First-principles data

Q: What does DFT-r2SCAN give for PbSn₂Se₃ (P3̄m1) (remark: doubtful: it includes the strain energy of another functional's geometry)?
A: The formation energy is -0.51 eV/atom.

Q: What does PET-OMAD-S (machine-learned potential) give for InAlGaN₃ (Cm)?
A: The shear modulus (Hill average) is 82.09 GPa, the Young's modulus (Hill average) is 211.3 GPa, the highest zone-centre vibration of the computed cell is 730.4 cm⁻¹, the energy of mixing from InAl2N3 and InGa2N3 in the Cm structure is -0.990 meV/atom, the Poisson's ratio (Hill average) is 0.287 and the Vickers hardness (empirical estimate) is 12.39 GPa.

Q: What does DFT-PBE give for HfNbO₄(100) surface (Pmmn) (3.6 Å thick film)?
A: The surface energy is 0.69 J/m2.

Task: estimate the PBEsol+D3(BJ) result for β-Si3N4 (P63/m) (remark: doubtful: it includes the strain energy of another functional's geometry).
Answer: formation energy -1.34 eV/atom
Experiment gives Si3N4 (P63/m) a formation enthalpy of -828 kJ/mol (powder, 298.15 K, fluorine combustion calorimetry).

Q: What does HSE06@PBE give for antifluorite lithia(111) surface (10.6 Å thick film)?
A: The electron affinity is 0.89 eV.

Task: estimate the MACE-MPA-0 (machine-learned potential) result for Pt₆Si₃Ge (C2/m).
Answer: shear modulus (Hill average) 58.75 GPa, Young's modulus (Hill average) 160.2 GPa, highest zone-centre vibration of the computed cell 349.1 cm⁻¹, energy of mixing from Pt3Ge2 and Pt3Si2 in the Cmcm structure -6.699 meV/atom, Poisson's ratio (Hill average) 0.363 and longitudinal speed of sound in a polycrystal 4.394 km/s

Q: What does DFT (LDA) give for an O atom occupying a F lattice site (O_F) in BaCaF₂Cl₂ (P4mm) (1/8 substitution)?
A: The lattice constant a is 4.062 Å, the lattice constant c is 6.847 Å, the mean distance from the doped site to its 10 nearest neighbours is 2.719 Å and the change in volume per atom is 0.092 %.

Task: estimate the DFT-HSE06 result for CdHgSeTe(112̄0) surface (R3m) (6.7 Å thick film).
Answer: electron affinity 4.05 eV

Task: estimate the DFT-PBEsol result for cubic cadmium(II) sulfide (F4̄3m).
Answer: shear modulus (Hill average) 17.51 GPa, Young's modulus (Hill average) 47.97 GPa, elastic constant C11 74.25 GPa, elastic constant C12 54.95 GPa, elastic constant C44 26.08 GPa and Poisson's ratio (Hill average) 0.370
In experiments on CdS (P63mc), the shear modulus is 15 GPa. In experiments on CdS (hexagonal, P63mc), the Young's modulus is 42 GPa (293 K, polycrystal average from single-crystal data) and the Poisson's ratio is 0.38 (polycrystal, 293 K).

Q: What does DFT-PBEsol give for a 2D sheet of SnGeS₄?
A: The electron affinity is 5.51 eV.

Q: What does DFT-PBEsol give for aluminium niobate(010) surface (Pbcn) (16.9 Å thick film)?
A: The computed smallest direct gap is 2.739 eV.

Q: What does DFT (LDA) give for Sn₂SiGe₃(112̄0) surface (P3m1) (H-terminated 6.3 Å slab) (remark: doubtful: it includes the strain energy of another functional's geometry)?
A: The surface energy relative to the bulk and H2 molecules is 0.170 J/m².

Q: What does PW91 give for a neutral Sn-on-Si antisite (Sn_Si) (next to 2 Ge, 1 Si and 1 Sn) in SnSi₂Ge₃ (Cm) (36-atom cell, chemical potentials of the pure elements) (remark: doubtful: it includes the strain energy of another functional's geometry)?
A: The formation energy is 0.45 eV.

Task: estimate the DFT-PBEsol result for a Bi atom occupying a Hf lattice site (Bi_Hf) (site 2 of 2) in Hf₂ZrSnS₈ (P2/m) (1/4 substitution) (remark: doubtful).
Answer: net spin moment of the cell 0.061 μB and largest spin moment on one atom 0.006 μB

Task: estimate the DFT-PBEsol result for Sn2Ge2S5Se3 (Cm).
Answer: density 4.830 g/cm³, mean distance to the nearest neighbour 2.485 Å, lattice constant a 12.53 Å, lattice constant b 7.129 Å, lattice constant c 7.347 Å and β of the conventional cell 125.2 °

Task: estimate the DFT-PBE result for a neutral vacancy on the Cd sublattice (V_Cd) (3-fold site) in BaCd₂CSe (P3m1) (30-atom supercell, -1% in-plane biaxial strain, (0001)-oriented in the ordered crystal's frame, pure-element reservoirs).
Answer: formation energy 1.24 eV

Q: What does PET-OMat-S (machine-learned potential) give for In3P2As (Cm)?
A: The formation energy is -0.22 eV/atom.

Task: estimate the DFT-PBEsol result for a 2D sheet of AlFeP₂S₆.
Answer: largest spin moment on one atom 2.664 μB

Q: What does DFT-PBE give for a neutral Na vacancy in NaBi (P4/mmm) (32-atom cell)?
A: The mean outward shift of the defect site's first shell of neighbours is -0.070 Å and the largest shift of a host atom is 0.214 Å.

Task: estimate the HSE06@PBE result for orthorhombic yttrium orthoaluminate.
Answer: computed band gap 7.71 eV

Task: estimate the DFT-HSE06 result for alpha-SnS (Pnma).
Answer: computed band gap 1.38 eV
In the lab, SnS (Pnma) shows a band gap of 1.05 eV (alpha-SnS, orthorhombic Pnma).

Q: What does HSE06@PBE give for hexagonal lanthanum(III) oxide (P3̄m1)?
A: The computed smallest direct gap is 5.780 eV.
In the lab, La2O3 (C-form, Ia-3) shows an optical gap of 5.6 eV (film, onset of strong absorption, UV absorption edge).

Q: What does PET-OMAD-S (machine-learned potential) give for Nb4AsP3 (P1)?
A: The energy of mixing from NbP and NbAs in the I41md structure is 9.027 meV/atom.

Task: estimate the PET-MAD-S 1.6 (machine-learned potential) result for B1 lithium chloride.
Answer: shear modulus (Hill average) 22.96 GPa, Young's modulus (Hill average) 56.57 GPa, elastic constant C11 61.71 GPa, elastic constant C12 21.91 GPa, elastic constant C44 25.26 GPa and Poisson's ratio (Hill average) 0.232
When it is measured, the shear modulus is 19.3 GPa, the Young's modulus is 47.97 GPa (NaCl structure, polycrystal, 298 K, Voigt-Reuss-Hill average of single-crystal constants, from single-crystal elastic constants), the C11 is 49.4 GPa (single crystal, 300 K), the C12 is 22.8 GPa (rock-salt, single crystal, 298 K), the C44 is 24.95 GPa (B1, single crystal, 298 K, adiabatic) and the Poisson's ratio is 0.248 (rock salt, 295 K, Hill average of measured single-crystal constants, ultrasonic pulse).

Q: What does DFT-PBE give for tetragonal molybdenum monoboride?
A: The density of states within about 0.4 eV of the Fermi level is 0.350 states/eV per atom.

Q: What does BLYP give for RhTaO₄(110) surface (I4₁md) (9.5 Å thick film)?
A: The electron affinity is 5.87 eV.

Q: What does DFT-PBE give for TiW₂ (C2/m)?
A: The lattice constant a is 9.571 Å, the lattice constant b is 4.485 Å, the lattice constant c is 5.499 Å, the density is 14.28 g/cm³, the mean distance to the nearest neighbour is 2.714 Å and the β of the conventional cell is 125.0 °.

Q: What does AM05 give for a neutral Nb-on-Ti antisite (Nb_Ti) in TiNbSi₄ (Amm2) (30-atom cell, chemical potentials of the pure elements) (remark: doubtful: it includes the strain energy of another functional's geometry)?
A: The formation energy is 0.55 eV.

Q: What does DFT-PBEsol give for a Mg atom occupying a Li lattice site (Mg_Li) in lithium zinc phosphide (F4̄3m) (1/16 substitution)?
A: The lattice constant a is 5.707 Å, the mean distance from the doped site to its 4 nearest neighbours is 2.499 Å and the change in volume per atom is 1.089 %.

Task: estimate the DFT (LDA) result for MnCoAs(100) surface (Pmm2) (8.8 Å thick film).
Answer: computed band gap 0.00 eV

Q: What does PET-OMat-S (machine-learned potential) give for TiWNi₄(100) surface (C2/m) (7.8 Å thick film)?
A: The surface energy is 2.44 J/m2.

Q: What does DFT-PBE give for a (110) slab of NaYAgIn (ca. 8 Å thick, outermost indium exchanged for cadmium)?
A: The mean distance to the nearest neighbour is 3.090 Å, the height between the outermost atoms is 5.605 Å and the distance from a replaced site to the nearest atom of the rest of the film is 3.165 Å.